PBE run on Pd (space group Fm-3m), (001) surface, 9.9 Å film finished: WF = 5.08 eV; vs experimental value: Pd (Fm-3m): work function 5.12 eV (given as chemical potential of solid metal)
LDA run on 3R-niobium disulphide, 2D form, 4 layers finished: average DOS within approximately ±0.2 eV of the Fermi level = 0.853 states/eV per atom
AM05 run on BaHfAl4 (space group F-43m), Ti substitutional on Hf, 1 in 4 finished: average DOS within approximately ±0.4 eV of the Fermi level = 0.659 states/eV per atom, total spin moment per cell = 0.001 Bohr magnetons, highest spin moment of any atom = 0.001 Bohr magnetons
PBE run on WSiC2 (space group P3m1), Nb substitutional on W (site 1 of 2), 1 in 8 (remark: doubtful: it includes the strain energy of another functional's geometry) finished: ΔE_sub = -0.79 eV
PBE+D3(BJ) run on CdSnP2 (space group R3m), (11-20) surface, 4.2 Å film finished: IP = 5.47 eV
MACE-MPA-0+D3(BJ) (machine-learned potential) run on baddeleyite titania(001) surface, 7.5 Å film (remark: doubtful: the cells may differ in a second way, such as a distortion that only some of them made, so their differences needn't come from the stated change) finished: surface energy per unit area = 0.94 J/m²; vs experimental value: TiO2 (rutile, P42/mnm): mean surface energy 2.2 J/m² (calorimetry)
PBE run on SnSb, (100) film, about 9 Å thick, with Pb for the outermost Sn finished: average DOS within approximately ±0.2 eV of the Fermi level = 0.396 states/eV per atom
LDA run on ScGaO3(001) surface (space group Pnma), 10.0 Å film finished: IP = 6.76 eV
MACE-MPA-0 (machine-learned potential) run on zinc orthotellurate (Zn3TeO6) (space group R3), neutral vacant Zn site (site 3 of 3), 40-atom cell, from the pure elements finished: formation energy E_f = 4.28 eV
MACE-MPA-0 (machine-learned potential) run on K3B2Ta2NbO12 (space group Amm2) finished: ΔHf = -2.75 eV per atom
r2SCAN run on Re2WO9 (space group P-3m1) finished: volume = 13.4 Å³ per atom
PBE run on InGa2AlO6 (space group Cm), neutral In-on-Ga antisite (site 2 of 2), 30-atom cell finished: calculated largest gap near EF = 2.026 eV, calculated HOMO-LUMO gap = 2.026 eV
r2SCAN run on Al2AsBi(11-20) surface (space group R3m), 8.4 Å film finished: electron affinity (EA) = 3.99 eV
PBE run on ruthenium ditelluride (RuTe2) (space group Pa-3) (remark: doubtful: so small a gap may close between the k-points) finished: calculated energy gap = 0.09 eV; vs experimental value: band gap 0.39 eV (single crystal, optical absorption)
PBEsol run on AuAgIn(110) surface (space group F-43m), 9.0 Å film finished: WF = 4.46 eV
MACE-MPA-0 (machine-learned potential) run on Cd5S4Te(11-20) surface (space group R3m), 6.3 Å film finished: surface energy per unit area = 0.29 J/m²
PET-OMat-S+D3(BJ) (machine-learned potential) run on Cd2Sb2Te5 (space group P-3m1), neutral vacant Sb site, 36-atom cell, from the pure elements finished: formation energy E_f = 1.56 eV
PBEsol run on alpha-lithium nitride finished: length of lattice vector a = 3.609 Å, unit-cell parameter c = 3.849 Å; vs experimental value: a = 3.665, c = 3.89 Å (Li3N type, hP4)
PBEsol run on SrNb3O6 (space group R3m) finished: average DOS within approximately ±0.4 eV of the Fermi level = 0.438 states/eV per atom
PBEsol run on indium (In), slab cut parallel to the (001) plane, about 13 Å thick (remark: doubtful) finished: average DOS within approximately ±0.2 eV of the Fermi level = 0.375 states/eV per atom
r2SCAN run on IrCuAl4(100) surface (space group I422), 12.1 Å film finished: calculated energy gap = 0.00 eV
PBE run on CuAl, slab cut parallel to the (110) plane, about 10 Å thick finished: length of lattice vector a = 3.437 Å, unit cell dimension b = 3.974 Å, nearest-neighbor distance averaged over all atoms = 2.601 Å, geometric thickness (center to center of the outermost atoms) = 8.179 Å
PBEsol run on SnSi3C4 (space group P-43m) finished: ⟨ε∞⟩ = 8.021, direction-averaged n(0) = 2.832, refractive index difference ne − no = 0.000
r2SCAN run on MgHg2Te3 (space group I-4m2) finished: length of lattice vector a = 4.641 Å, unit-cell parameter c = 19.46 Å, D_calc = 6.405 g/cc, nearest-neighbor distance averaged over all atoms = 2.820 Å, minimum interatomic distance = 2.796 Å